pyrochlore Sc2Si2O7 (Fd-3m) was studied in GGA-PBEsol, where its volume per atom equals 9.1 A^3/atom. As measured, Sc2Si2O7 (C2/m) has a volume of 11.47 Å³/atom (diffraction).
Within GGA-PBEsol, N-Nb2O5 (No. 12) (+2% equibiaxial strain in (001)) is found to have a volume per atom of 14.5 A^3/atom. Measurements on unstrained Nb2O5 (C2/c) find a volume of 11.91 Å³/atom (diffraction).
Within N12, YAgAl (No. 189) is found to have a volume per atom of 20.8 A^3/atom.
MoPt5Cu4 (No. 123) was studied in r²SCAN, where its volume per atom equals 13.8 A^3/atom.
Within MACE-MPA-0 (machine-learned potential), FeSi2 (P6/mmm) is found to have a volume per atom of 13.1 A^3/atom. In the lab, FeSi2 (P4/mmm) shows a volume of 12.47 Å³/atom (diffraction).
Within GGA-PBEsol, V4Cr (No. 166) (-2% strain applied along the [0001] axis) is found to have a volume per atom of 12.6 A^3/atom.
Within GGA-PBEsol, V2CoAuNi8 (No. 115) is found to have a volume per atom of 11.4 A^3/atom.
Within GGA-PBEsol, Hf2FeSi (Cmcm) is found to have a volume per atom of 15.9 A^3/atom.
Within PET-OMat-S (machine-learned potential), MnPt2Al (No. 65) (remark: not the ground state) is found to have a volume per atom of 14.8 A^3/atom.
Pt4Al5Ge (No. 65) was studied in rMS-RPBEl, where its volume per atom equals 15.2 A^3/atom.
Ca2CdSeO6 (Fm-3m) was studied in SevenNet-0 (machine-learned potential), where its volume per atom equals 12.6 A^3/atom.
Ti5Mg3 (No. 65) was studied in rMS-RPBEl, where its volume per atom equals 18.8 A^3/atom.
Ba2N (R-3m) was studied in rVV10, where its volume per atom equals 34.9 A^3/atom. When it is measured, the volume is 35.03 Å³/atom (293 K, diffraction).
Within MACE-MPA-0 (machine-learned potential), Cr4Al11 (No. 2) is found to have a volume per atom of 14.7 A^3/atom.
Zr3O (No. 167) was studied in PET-OMat-S (machine-learned potential), where its volume per atom equals 18.0 A^3/atom. Experimentally, Zr3O (R-3c) has a volume of 17.83 Å³/atom (diffraction).
Within GGA-PBEsol, NbTiSn2Se8 (No. 12) is found to have a volume per atom of 24.7 A^3/atom.
Within PET-OMat-S (machine-learned potential), Hf2N2Se (P63/mmc) (-0.8% biaxial strain in the (0001) plane) is found to have a volume per atom of 14.9 A^3/atom.
Within r²SCAN, Li2CdGeSe2Te2 (Fmm2) is found to have a volume per atom of 27.7 A^3/atom.
Within WC, Sc2S (P63mc) is found to have a volume per atom of 20.1 A^3/atom.
ordered InP0.6As0.4 (No. 5) was studied in GFN1-xTB (tight binding), where its volume per atom equals 27.1 A^3/atom.
C7H8O2Te (No. 2) (-1.5% strain applied along the [010] axis) was studied in r2SCAN+rVV10, where its volume per atom equals 10.4 A^3/atom.
Within SCAN, Cs2Rb2Mg4Sb3As (No. 107) is found to have a volume per atom of 34.1 A^3/atom.
Cu3BiTe4 (No. 215) was studied in GGA-PBEsol, where its volume per atom equals 27.8 A^3/atom.
Within SevenNet-l3i5 (machine-learned potential), Y8Pd (P-62m) is found to have a volume per atom of 30.5 A^3/atom.
AuVS2 (No. 166) (external pressure of 5 GPa) was studied in r²SCAN, where its volume per atom equals 16.3 A^3/atom. In the lab, AuVS2 (P63/mmc) at ambient pressure shows a volume of 16.49 Å³/atom (diffraction).
Within PET-OMat-S (machine-learned potential), Cd2Hg2SeTe3 (No. 38) is found to have a volume per atom of 35.1 A^3/atom.
ZnBr2 (No. 122) was studied in r²SCAN, where its volume per atom equals 30.2 A^3/atom. As measured, ZnBr2 (I41/acd) has a volume of 29.42 Å³/atom (diffraction).
Co2Ga2S5 (No. 194) was studied in rev-vdW-DF2, where its volume per atom equals 17.4 A^3/atom.
Within GGA-PBEsol, Zn2GaAl3O8 (No. 8) is found to have a volume per atom of 10.0 A^3/atom.
LaAgSeSO8 (No. 156) (+2.4% equibiaxial strain in (0001)) was studied in PET-MAD-S 1.6 (machine-learned potential), where its volume per atom equals 16.1 A^3/atom.
MgCa (No. 221) was studied in MACE-MPA-0 (machine-learned potential), where its volume per atom equals 31.2 A^3/atom.
Within r²SCAN, TaNi3Ge2 (No. 194) is found to have a volume per atom of 12.8 A^3/atom.